Compound	Symmetry	Case	Theory	Remark	Result	measured
LaZrPd2Sb2 (lanthanum zirconium palladium antimonide)	-	(11-20)-oriented slab, approximately 9 Å thick, indexed in the ordered unit cell, with Gd on the outermost La sites	r²SCAN	-	electronic density of states near the Fermi level (within about 0.2 eV) 0.348 states/eV per atom; degree of spin polarisation around EF 65.13 %; largest single-site spin moment (m_max) 7.244 μB	-
Mn2Ga5	P4/mbm	-	r²SCAN	-	a 8.798 Å; unit-cell parameter c 2.692 Å	a = 8.859, c = 2.709 Å (293 K, diffraction)
SbSeCl	R-3m	isolated sheet, 3 layers thick	HSE06+D3	-	calculated band gap Eg 1.53 eV	-
MgYCuP2 (magnesium yttrium copper phosphide)	P3m1	(11-20) slab, 16.0 Å thick film	GGA-PBEsol	-	electron affinity 3.38 eV	-
AlVO4	Pnc2	neutral O vacancy (next to 1 Al and 1 V), 24-atom cell	HSE	-	maximum host-atom displacement 0.328 Å	-
Cr2Pt6B	Fm-3m	(111) surface, 18.4 Å film	GGA-PBEsol	-	electronic density of states near the Fermi level (within about 0.2 eV) 0.921 states/eV per atom; degree of spin polarisation around EF 71.44 %; largest single-site spin moment (m_max) 3.386 μB	-
TiAlTa2C4 (titanium aluminum tantalum carbide)	P2/m	-	r²SCAN-L	-	electronic density of states near the Fermi level (within about 0.4 eV) 0.222 states/eV per atom	-
beta-NaFeO2-type LiInS2	-	-	HSE	-	calculated minimum direct energy gap 3.344 eV	band gap = 3.56 eV (295 K, optical transmittance)
Pb5Cd2Se2Te5	Cm	S incorporated on the Te sublattice (site 4 of 5), 1 of 15 replaced	PBE0	-	calculated largest gap near EF 1.483 eV; calculated HOMO-LUMO gap 1.483 eV	-
triclinic CuWO4	P-1	-	GGA-PBEsol	not the ground state	V/N 11.1 Å3/atom	volume = 11.10 Å³/atom (diffraction)
BaCoSe2O8	C2/m	-	r²SCAN	-	absorption edge at α = 10 μm⁻¹ 4.046 eV; reflectance R at λ = 589 nm 9.782 %; n(589 nm) 1.910; extinction coefficient k at 589 nm 0.001; n(193 nm) 2.018; extinction coefficient k at 193 nm 0.659	-
CaInGe	P63/mmc	Ti substituting for Ca (next to 6 Ge), 1 in 12	r²SCAN	-	a 4.408 Å; unit-cell parameter c 17.88 Å; mean dopant-site bond length (CN = 6) 2.854 Å; change in average atomic volume -0.976 %	-
NaCl-type SnTe	-	Zr incorporated on the Sn sublattice, 1 of 16 replaced	SevenNet-l3i5 (machine-learned potential)	-	substitution energy -0.72 eV	-
intermetallic Zr4PtCu	P4/mmm	Co incorporated on the Pt sublattice, 1 of 4 replaced	GGA-PBEsol	-	electronic density of states near the Fermi level (within about 0.4 eV) 0.753 states/eV per atom; degree of spin polarisation around EF -2.56 %; net spin magnetization integrated over the cell 0.448 μB; largest single-site spin moment (m_max) 0.565 μB	-
GeRhTe3	R-3	isolated sheet, 3 layers thick	r²SCAN+D3(BJ)	-	energy of cleavage 0.38 J m⁻²	-
PbO2	Pnma	Ti substituting for Pb, 1 in 8	r²SCAN	-	electronic density of states near the Fermi level (within about 0.4 eV) 0.229 states/eV per atom	-